First-principles data

SrZnSb₂ (strontium zinc antimonide) (No. 129) was studied in r2SCAN, where its volume equals 28.0 A^3/atom. When SrZnSb2 (Pnma) is measured, the volume is 28.08 Å³/atom (diffraction).
the Ca-Ni-Pt-Cd compound Ca₃NiPt₂Cd₃ (No. 189) was studied in r2SCAN, where its net magnetization equals 0.00 Bohr magnetons per atom.
Within r2SCAN, Ir2FeAl (Fm-3m) is found to have a ρ_calc of 14.34 g/cm³, an energy above the convex hull of competing phases of 6 meV per atom, an E_coh per atom of 6.24 eV per atom and an electronic DOS g(E_F) of 0.50 per eV per atom.
CsScGeCl₆ (No. 216) was studied in HSE06, where its calculated electronic band gap equals 4.16 eV.
the Hf-Ta-W compound HfTa₄W (No. 123) was studied in r²SCAN+rVV10, where its volume equals 18.1 A^3/atom.
Within r²SCAN+D4, LiH₂SI (No. 51) is found to have a calculated electronic band gap of 4.10 eV.
Within r2SCAN, Y2CH (I41/amd) is found to have a net magnetization of 0.21 Bohr magnetons per atom.
Within r2SCAN, AlSn₄Ta₃O₁₃ (aluminum tin tantalum oxide) (No. 1) is found to have a formation enthalpy of -2.46 eV per atom.
Within HSE06, Tl₂Ti₂O₅ (thallium titanium oxide) (No. 12) is found to have a calculated electronic band gap of 3.32 eV.
Within r²SCAN+rVV10, NaAlBrCl3 (Cm) is found to have a static dielectric constant of 6.9.
LiB₂N₂I (No. 44) was studied in rev-vdW-DF2, where its volume equals 18.3 A^3/atom.
NaZn2As2 (I4/mmm) was studied in rev-vdW-DF2, where its ρ_calc equals 4.85 g/cm³ and its electronic DOS g(E_F) equals 0.36 per eV per atom.
Mg₃ONBr (No. 160) was studied in r²SCAN+rVV10, where its calculated Kane energy E_P of the lowest direct interband transition equals 2.28 eV and its calculated blueshift of the optical absorption onset from the electronic band gap equals 0.11 eV.
Within r²SCAN+rVV10, CaBiO2Br (I4mm) is found to have a volume of 19.3 A^3/atom.
Within r2SCAN, the Co-Ni-Cu-Ga compound CoNiCuGa₃ (No. 10) is found to have a ρ_calc of 7.63 g/cm³, an energy above the convex hull of competing phases of 42 meV per atom, an E_coh per atom of 3.86 eV per atom and an electronic DOS g(E_F) of 0.45 per eV per atom.
MoZnAl2 (I4/mmm) was studied in linear response in r²SCAN, where its electron-phonon coupling constant equals 0.44.